First-principles data

Task: estimate the r²SCAN result for ZrIrPtAu in Pmmm.
Answer: density 17.00 g cm⁻³, avg. NN distance r_NN 2.805 angstrom, a 3.878 angstrom, b-axis lattice constant 4.054 angstrom, c 4.196 angstrom and average distance from the Zr site to its 12 nearest neighbors 2.860 angstrom

Q: What does HISS give for moly disilicide (MoSi2) in P4/mmm (remark: doubtful)?
A: The mean magnitude of the group velocity on the Fermi surface is 7.556 10⁵ m/s.

Task: estimate the LDA result for Ga3AlN3As in P3m1.
Answer: E_form -0.53 eV per atom

Q: What does SevenNet-l3i5 (machine-learned potential) give for CsIrS2 in R-3m?
A: The softest optical mode frequency at q = 0 (negative if unstable) is 53.01 cm-1.

Task: estimate the EAM (force field) result for Ta8Al in I4/mmm.
Answer: volume 18.1 A^3/atom

Task: estimate the mBJ result for RbInF2Cl2 in P4/mmm (in the CsInF2Cl2 lattice).
Answer: median ħω of optical transitions 13.09 eV

Task: estimate the r²SCAN result for Ba3SrIn4N4 in I4mm.
Answer: density 6.047 g cm⁻³, avg. NN distance r_NN 2.285 angstrom, a 5.735 angstrom, c 16.95 angstrom, mean nearest-neighbour (NN) distance of strontium for a coordination number of 5 2.834 angstrom and mean nearest-neighbour (NN) distance of barium for a coordination number of 5 2.846 angstrom

Q: What does GGA-PBEsol give for YTaN2O in Ima2?
A: The hole effective mass m_h* harmonically averaged over directions is 1.593 m_0, the VRH shear modulus G is 106.7 GPa, the VRH-averaged elastic modulus E is 276.2 GPa, the Poisson's ratio from the Hill-averaged bulk and shear moduli is 0.295 and the v_L (polycrystal) is 6.555 km/s.

Task: estimate the r²SCAN+SOC result for CaYIr4 in F-43m.
Answer: DOS near E_F (about ±0.2 eV) 0.879 states/eV per atom

Q: What does r²SCAN0 give for ordered Sc0.625In0.375N in Pmmm?
A: The volume is 11.7 A^3/atom.

Task: estimate the GGA-PBEsol result for Cs2K2Cd4AsP3 in Cm (under an applied pressure of 2 GPa) (remark: without LO-TO splitting).
Answer: ω_max(Γ) 315 cm-1

Q: What does optPBE-vdW give for Y3ZnAl2 in P4/mmm (in the Sc3ZnAl2 lattice)?
A: The DOS near E_F (about ±0.2 eV) is 0.468 states/eV per atom.

Task: estimate the vdW-DF3-opt1 result for MoAgGa2 in P4/mmm.
Answer: E_form 0.02 eV per atom

Q: What does LDA give for NiPSe in P3m1?
A: The volume is 15.0 A^3/atom.

As measured, NbSe2 (R3m) has a volume of 21.62 Å³/atom (diffraction).
Q: What does optB88-vdW give for 3R-NbSe2 in R3m?
A: The volume is 23.0 A^3/atom.

Q: What does GGA-PBEsol give for Y2NiGa in P4/mmm?
A: The softest optical mode frequency at q = 0 (negative if unstable) is 102.0 cm-1.

Task: estimate the r²SCAN result for Na2HgSnSe2S2 in C2.
Answer: v_L (polycrystal) 2.948 km/s, polycrystalline shear wave velocity 1.317 km/s and elastic Debye temperature θ_D 144.4 K

Task: estimate the GGA-PBEsol result for δ-Ni2Al3 in P-3m1.
Answer: softest optical mode frequency at q = 0 (negative if unstable) 203.2 cm-1

Q: What does r²SCAN+SOC give for SrAuCuSi2 in I-4m2?
A: The DOS near E_F (about ±0.2 eV) is 0.300 states/eV per atom.

Task: estimate the HSE result for CsAlTe2 in C2/c.
Answer: theoretical E_g 2.83 eV

When unstrained InP (F-43m) is measured, the band gap is 1.35 eV (300 K).
Q: What does GGA-PBEsol give for indium(III) phosphide (InP) (+3.6% shear deformation between [110] and [001])?
A: The theoretical minimum direct band gap is 0.438 eV.

Q: What does MS0 give for K2CdThTe4 in P2/m (remark: doubtful: it includes the strain energy of another functional's geometry)?
A: The E_form is -1.02 eV per atom.

Task: estimate the r²SCAN result for Ra2YBiO6 in C2/m (remark: doubtful).
Answer: m_e* 0.40 m_0

Task: estimate the GGA-PBEsol result for Cu2Ga2SeTe3 in C2 (-3.6% (001) biaxial strain).
Answer: theoretical E_g 0.33 eV

Task: estimate the rVV10 result for Cu3Co in Pmmm.
Answer: net magnetization 0.37 Bohr magnetons per atom

Task: estimate the LDA result for MgLaAgSiGe in C222_1.
Answer: volume 19.8 A^3/atom

Task: estimate the r²SCAN result for sinoite (disilicon dinitride oxide) (+0.8% (100) biaxial strain) (remark: without LO-TO splitting).
Answer: ω_max(Γ) 1084 cm-1

Q: What does GGA-PBEsol give for CdZn2Te3 in Cm (remark: doubtful)?
A: The average ε_∞ is 9.097 and the long-wavelength index of refraction (isotropic average) is 3.016.

Task: estimate the HSE result for Heusler NbRu2Al (+0.5% (001) biaxial strain).
Answer: strain energy per atom 1.172 meV atom⁻¹ and average in-plane stress (tensile positive) 2.600 GPa

Q: What does GGA-PBEsol give for Sr4Sc4In3Ga in I4mm (ε_[110] = -2%, uniaxial) (remark: without LO-TO splitting)?
A: The ω_max(Γ) is 223 cm-1.

Q: What does GGA-PBEsol give for NaSnAs in P3m1 (remark: doubtful)?
A: The total (electronic + ionic) dielectric constant is 18.6.

Q: What does HSE give for CuSnBi in P6_3mc (under an applied pressure of 2 GPa) (remark: doubtful: it relaxed to a cell whose proportions differ from the given one's by over 8%; without LO-TO splitting)?
A: The ω_max(Γ) is 158 cm-1.